{"formula": "14H-PbI2", "xc": "r2SCAN+rVV10+SOC", "atomic volume [A^3/atom]": 42, "expt.": "PbI2 (R-3m): volume = 41.84 Å³/atom (diffraction)"}
{"formula": "YbHg", "sg": "Pm-3m", "xc": "PET-OMat-S (machine-learned potential)", "atomic volume [A^3/atom]": 24, "expt.": "volume = 25.97 Å³/atom (diffraction)"}
{"formula": "SiC2N4", "sg": "No. 224", "xc": "HSE06", "atomic volume [A^3/atom]": 21}
{"formula": "In3Ga2As3PSb", "sg": "No. 8", "xc": "r²SCAN", "atomic volume [A^3/atom]": 27}
{"formula": "Ba3ScAlO6", "sg": "No. 63", "xc": "GGA-PBEsol", "atomic volume [A^3/atom]": 15}
{"formula": "In4BiSb3", "sg": "No. 215", "xc": "GGA-PBEsol", "atomic volume [A^3/atom]": 35}
{"formula": "Hf2TiSe6", "sg": "C2/m", "xc": "rev-vdW-DF2", "atomic volume [A^3/atom]": 24}
{"formula": "Ba3As2Sb", "sg": "No. 189", "xc": "BEEF-vdW", "atomic volume [A^3/atom]": 40}
{"formula": "BaAuIn3", "sg": "Fmm2", "xc": "GGA-PBEsol", "atomic volume [A^3/atom]": 27}
{"formula": "Sr8TeSe3H8", "sg": "No. 12", "xc": "HSE06", "atomic volume [A^3/atom]": 21}
{"formula": "CdGa2GeN4", "sg": "No. 121", "xc": "GGA-PBEsol", "atomic volume [A^3/atom]": 12}
{"formula": "CoTeO3", "sg": "No. 62", "xc": "r2SCAN+rVV10", "remark": "not the ground state", "atomic volume [A^3/atom]": 12}
{"formula": "CaSnO3", "sg": "Pnma", "xc": "PET-OMat-S (machine-learned potential)", "atomic volume [A^3/atom]": 13, "expt.": "volume = 12.42 Å³/atom (diffraction)"}
{"formula": "BaAl2B2O7", "sg": "No. 155", "xc": "GGA-PBEsol", "atomic volume [A^3/atom]": 15}
{"formula": "CaTl2Br4", "sg": "No. 12", "xc": "GGA-PBEsol", "atomic volume [A^3/atom]": 33}
{"formula": "SrPd2In", "sg": "No. 59", "xc": "GGA-PBEsol", "atomic volume [A^3/atom]": 23}